Simulation summary

When TiMnO4 [P2/c] is calculated with HSE06 (remark: not the ground state), the magnetization M is 0.50 μB/atom.
We ran LDA on a (1 1 0)-oriented AlGaGe surface [F$\bar{4}$3m] (film 11.0 angstroms in thickness) (remark: doubtful: it includes the strain energy of another functional's geometry) and found that its surface energy per unit area is 0.83 J m-2.
We ran r2SCAN on Sn substituting for Bi (4-fold site) in LaPdBi2 [C2/m] (1 in 16) and found that its density of states N(E) averaged over approximately E$_{F}$ ± 0.4 eV is 0.519 states/eV per atom.
We ran r2SCAN on GaAl$_{5}$In$_{2}$P$_{6}$Sb$_{2}$ [Pm] (remark: doubtful) and found that its electron effective mass m* is 0.33 m₀.
When Na2SiN2 [C2/m] is calculated with PBEsol, the shear modulus (VRH average) is 13.37 GPa, the VRH-averaged elastic modulus E is 36.25 GPa, the Poisson's ratio (Hill) is 0.355, the isotropic aggregate V$_{P}$ is 5.201 km/s, the transverse elastic wave velocity in the polycrystal is 2.463 km/s and the θ$_{D}$ from elastic constants is 331.8 K.
When Ti substituting for Nb in Nb2Pd [Fmmm] (1 in 18) is calculated with PBEsol, the density of states N(E) averaged over approximately E$_{F}$ ± 0.4 eV is 0.788 states/eV per atom.
When Cr$_{2}$LaP$_{2}$ [I4/mmm] is calculated with rev-vdW-DF2, the density of states N(E) averaged over approximately E$_{F}$ ± 0.2 eV is 0.870 states/eV per atom, the spin polarisation of the electronic states near the Fermi level is 31.25 % and the largest on-site spin moment is 0.761 Bohr magnetons.
We ran r2SCAN on a $\mathrm{In_{Na}}^{0}$ center (site 1 of 2) in BiInNa$_{2}$I$_{6}$ [R3] (40-atom supercell) and found that its calculated maximum gap around the Fermi energy is 1.717 eV and its calculated E$_{LUMO}$ − E$_{HOMO}$ is 1.717 eV.
When a $\mathrm{Hf_{Zr}}$ center (site 3 of 3) in RuZr$_{5}$ [P4/mmm] (1 out of 20) is calculated with PBEsol, the ΔE$_{sub}$ is 0.07 eV.
When a $\mathrm{Hf_{Zr}}$ center (14-fold site) in AlZr$_{3}$N [Cmcm] (1 out of 18) is calculated with PBEsol, the ΔE$_{sub}$ is 0.08 eV.
When magnesium orthovanadate [R$\bar{3}$m] is calculated with HSE06, the bulk modulus B is 124 GPa.
When Ba4Na4SeS3F4 [I4mm] is calculated with HSE06, the mass density is 4.019 g/cm3, the average nearest-neighbour interatomic distance is 2.713 Å, the lattice constant a is 6.138 Å, the c is 19.57 Å, the average distance from Se to its 4 nearest neighbors is 2.856 Å and the average distance from S to its 4 nearest neighbors is 2.774 Å.
When V substituting for Cr in ScCrO4 [I41/amd] (1 in 6) is calculated with PBEsol, the density of states N(E) averaged over approximately E$_{F}$ ± 0.4 eV is 0.345 states/eV per atom, the spin polarisation of the electronic states near the Fermi level is 89.15 %, the total spin magnetic moment of the cell is 4.962 Bohr magnetons and the largest on-site spin moment is 0.770 Bohr magnetons.
When a $\mathrm{As_{Te}}$ center (next to 2 Mn and 1 Ti) in a sheet of MnTi$_{2}$Te$_{6}$ (1 out of 18) is calculated with HSE06, the density of states N(E) averaged over approximately E$_{F}$ ± 0.4 eV is 0.213 states/eV per atom and the largest on-site spin moment is 4.169 Bohr magnetons.
We ran optB86b-vdW on ordered Hf$_{0.5}$Zr$_{1.5}$Au [P4mm] and found that its calculated band gap is 0.00 eV.
When a $\mathrm{In_{Ga}}^{0}$ center (site 1 of 2) in Ga$_{2}$InP$_{3}$ [R3] (24-atom supercell) is calculated with mBJ, the calculated maximum gap around the Fermi energy is 1.778 eV and the calculated E$_{LUMO}$ − E$_{HOMO}$ is 1.778 eV.
We ran vdW-DF2 on a (1 0 0)-oriented Ru$_{2}$ZrSi$_{2}$ surface [I4/mmm] (film 4.1 angstroms in thickness) and found that its calculated band gap is 0.00 eV.
We ran mBJ on a $\mathrm{Nb_{Ta}}$ center in TaTl$_{3}$S$_{4}$ [I$\bar{4}$3m] (1 out of 4) and found that its calculated maximum gap around the Fermi energy is 2.878 eV and its calculated E$_{LUMO}$ − E$_{HOMO}$ is 2.878 eV. As measured, undoped TaTl3S4 (I-43m) has a band gap of 2.7 eV (optical absorption edge).
We ran PET-OMAD-S (machine-learned potential) on a $\mathrm{Ca_{Ga}}^{0}$ center (site 2 of 3) in Ga$_{3}$Ca$_{5}$ [Fmmm] (32-atom simulation cell, Ga-rich chemical potentials) and found that its defect formation enthalpy ΔH$_{f}$ is 2.56 eV.
When germanium disulfide [P4$_{2}$/nmc] is calculated with r²SCAN+D3(BJ), the calculated maximum gap around the Fermi energy is 1.543 eV and the calculated E$_{LUMO}$ − E$_{HOMO}$ is 1.543 eV. In the lab, GeS2 (amorphous) shows an optical gap of 3.07 eV.
We ran LDA on a $\mathrm{Pt_{Pd}}$ center in Zn$_{3}$Pd$_{2}$Sc [P6/mmm] (25% Pt doping) and found that its density of states N(E) averaged over approximately E$_{F}$ ± 0.4 eV is 0.541 states/eV per atom.
When FeCrVSi [F$\bar{4}$3m] is calculated with r2SCAN (remark: doubtful), the bulk modulus B is 239 GPa.
We ran r²SCAN+rVV10 on Mn substituting for Fe (site 2 of 2) in Fe2TlSnO6 [R3] (1 in 8) (remark: doubtful: it includes the strain energy of another functional's geometry) and found that its ΔE$_{sub}$ is -1.41 eV.
We ran PBEsol on a $\mathrm{Sc_{Ag}}^{0}$ center in AgScTe$_{2}$ [R3m] (28-atom supercell, referenced to the pure elements) and found that its defect formation enthalpy ΔH$_{f}$ is -0.78 eV.
We ran r2SCAN on a $\mathrm{Hf_{Nb}}^{0}$ center in AuNbHf [P4/nmm] (24-atom supercell, referenced to the pure elements) and found that its defect formation enthalpy ΔH$_{f}$ is 0.24 eV.
We ran HSEsol on VCa$_{2}$O$_{4}$ [Pbam] and found that its largest on-site spin moment is 0.851 Bohr magnetons.
When a (1 1 0)-oriented NbCs$_{2}$Br$_{2}$I$_{4}$ surface [C2/m] (film 6.8 angstroms in thickness) is calculated with r2SCAN, the E$_{vac}$ − E$_{F}$ is 3.79 eV.
We ran MS-PBEl on the (001) surface of Mg4In5Ga [P-1] (13.5 Å film) and found that its E$_{vac}$ − E$_{F}$ is 3.77 eV.
We ran rev-vdW-DF2 on a (1 0 0)-oriented AlGa$_{2}$LaMg surface [I$\bar{4}$m2] (film 10.8 angstroms in thickness) and found that its E$_{vac}$ − E$_{F}$ is 4.02 eV.
We ran r2SCAN on a (100)-cut slab of SnLaO (approximately 10 Å thick, indexed in the ordered unit cell, with Lu on the outermost La sites) and found that its density of states N(E) averaged over approximately E$_{F}$ ± 0.2 eV is 0.217 states/eV per atom.
When a $\mathrm{Vac_{Y}}^{0}$ center in GaSc$_{2}$Y$_{2}$N$_{5}$ [R$\bar{3}$m] (30-atom supercell) is calculated with r2SCAN, the average outward movement of the atoms coordinating the defect site is 0.161 Å and the largest host-atom relaxation distance is 0.170 Å.
When a (10$\bar{1}$0)-cut slab of Zr$_{3}$O (~8 Å thick) is calculated with r2SCAN, the E$_{vac}$ − E$_{F}$ is 3.07 eV.